We ran HSEsol on intermetallic Mg4Cu2In (R-3m) and found that its theoretical band gap Eg is 0.00 eV.
We ran r2SCAN on zinc metasilicate (Pm-3m) and found that its theoretical lowest direct bandgap is 1.237 eV.
We ran PBEsol on Mn2FeAl3 (P4/mmm) and found that its N(E) within ~0.2 eV of EF is 0.731 states/eV per atom, its spin polarisation of the electronic states near the Fermi level is -44.58 % and its largest local spin magnetic moment μ_spin is 2.052 μ_B.
When magnesium aluminum gallium oxide (Mg2AlGa3O8) (R-3m) (+3% [11-20]/[1-100] shear strain) is calculated with r2SCAN, the lowest zone-centre optic mode frequency (negative when imaginary) is 137.9 1/cm, the mean electronic dielectric constant ε∞ is 3.302 and the directionally averaged long-wavelength refractive index is 1.817.
When strontium calcium magnesium sulfide (SrCaMgS3) (C2/c) is calculated with CAM-B3LYP, the mean atomic volume is 23.0 Å^3/atom.
When SnInScSrO6 (R3) is calculated with evGW0@r2SCAN, the theoretical lowest direct bandgap is 4.649 eV.
When intermetallic Fe3CoMn2 (P4/mmm) is calculated with rVV10 (remark: doubtful), the N(E) within ~0.2 eV of EF is 1.243 states/eV per atom, the spin polarisation of the electronic states near the Fermi level is -13.32 % and the largest local spin magnetic moment μ_spin is 1.516 μ_B.
We ran r2SCAN on ordered Ta1.5Nb1.5Pt (Pmm2) and found that its N(E) within ~0.2 eV of EF is 1.136 states/eV per atom.
We ran PBEsol on In2ZnSiTe4 (I-42m) and found that its ΔEf is -0.18 eV atom⁻¹.
We ran PBEsol on FePt2Hg (P4/mmm) and found that its longitudinal sound speed in the polycrystalline material is 3.902 km s⁻¹, its vt (polycrystal) is 1.781 km s⁻¹ and its Debye temperature derived from elastic moduli is 240.6 K.
We ran rMS-RPBEl on CeTeCl (P4/nmm) and found that its theoretical band gap Eg is 0.00 eV.
When lanthanum lutetium aluminum sulfide (La2LuAlS6) (R3) is calculated with r2SCAN+SOC, the mh* (harmonic average over directions) is 0.575 mₑ.
Experimentally, NaBr (Fm-3m) has a highest zone-centre phonon of 135 cm⁻¹ (film, far-infrared transmission). We ran PBEsol on rock-salt sodium bromide ([110] axis strained uniaxially by +1%) (remark: without LO-TO splitting) and found that its highest phonon wavenumber at q = 0 (without LO–TO splitting) is 140 1/cm.
We ran MACE-MPA-0 (machine-learned potential) on Hf3Si5 (P-62m) and found that its elastic tensor component C44 is 92.30 GPa, its Poisson's ratio (Voigt–Reuss–Hill average) is 0.306, its longitudinal sound speed in the polycrystalline material is 4.988 km s⁻¹, its vt (polycrystal) is 2.637 km s⁻¹ and its Debye temperature derived from elastic moduli is 344.1 K.
Experimentally, unstrained NbSe2 (1T, P-3m1) has a = 3.53, c = 6.29 Å. Experimentally, unstrained NbSe2 (P63/mmc) has a density of 6.25 g/cm³. We ran rVV10 on 1T-niobium diselenide ([1-100] axis strained uniaxially by +1.5%) and found that its a is 3.561 angstrom, its unit-cell edge length c is 6.300 angstrom, its density is 6.074 g/cm³, its average nearest-neighbor distance ⟨dNN⟩ is 2.642 angstrom, its minimum first-shell distance around Se is 2.642 angstrom and its maximum distance from Se to its first-shell neighbors is 2.648 angstrom.
We ran HISS on barium copper tin germanide (BaCuSn2Ge) (I4mm) and found that its incompressibility is 57 GPa.
We ran PBEsol on Cs3TaS2Se2 (Fmm2) (+2% biaxial strain in the (001) plane, other dimensions held) (remark: without LO-TO splitting) and found that its highest phonon wavenumber at q = 0 (without LO–TO splitting) is 426 1/cm.
When Ca2AgZn (P4/mmm) is calculated with HSEsol, the theoretical band gap Eg is 0.00 eV.
We ran HSEsol on O1-nickel dioxide (P-3m1) and found that its theoretical lowest direct bandgap is 2.715 eV.
When Si0.5Ge0.5 (alloy, amorphous) is measured, the optical gap is 1.43 eV (film, hydrogenated a-Si,Ge:H, about 50 at.% Ge, magnetron sputtered, Tauc plot). We ran M08-HX on 2H-Si0.5Ge0.5 (-1.2% equibiaxial strain in (0001)) and found that its theoretical band gap Eg is 2.84 eV.
We ran HSE06 on lanthanum gold zinc silicide (LaAu2ZnSi) (I-4m2) (at the lattice parameters of LaAu2ZnAl) and found that its theoretical band gap Eg is 0.00 eV.
When beryllium cadmium oxide (BeCdO2) (I-42d) ([100] axis strained uniaxially by -1%) is calculated with DD-PBE0, the theoretical band gap Eg is 3.22 eV.
We ran PBEsol on intermetallic Ta5Pt3 (Cmmm) and found that its incompressibility is 250 GPa.
As measured, Bi2MoO6 (Pca21) has a volume of 13.64 Å³/atom (diffraction). We ran HSE06 on bismuth molybdenum oxide (Bi2MoO6) (I-42m) and found that its mean atomic volume is 15.6 Å^3/atom.